r2SCAN gives MgZn2SSe2 (No. 119) ((100) biaxial strain, ε = +1%) an average lattice thermal conductivity at 300 K of 12.69 W/(m·K), a lattice thermal conductivity perpendicular to the c axis at 300 K of 14.42 W/(m·K) and an average κL at 300 K (isotopically pure) of 13.27 W/(m·K).

PET-OMat-S (machine-learned potential) gives Cu2ZnSnS4 (I-4) (-1.2% biaxial strain in the (001) plane) an average lattice thermal conductivity at 300 K of 8.600 W/(m·K), a lattice thermal conductivity perpendicular to the c axis at 300 K of 8.539 W/(m·K), a c-axis lattice thermal conductivity at 300 K of 8.721 W/(m·K) and an average κL at 300 K (isotopically pure) of 8.701 W/(m·K). Experiment gives unstrained Cu2ZnSnS4 (I-4) a thermal conductivity of 4.72 W/(m K) (300 K) and a thermal conductivity of 5.1 W/(m K) (single crystal, 295 K, 3-omega method).

r2SCAN predicts that Ag3NbS4 (No. 215) (remark: doubtful) has an average lattice thermal conductivity at 300 K of 2.429 W/(m·K) and an average κL at 300 K (isotopically pure) of 2.434 W/(m·K).

PBEsol gives rock-salt SrSe an average lattice thermal conductivity at 300 K of 15.04 W/(m·K) and an average κL at 300 K (isotopically pure) of 16.02 W/(m·K).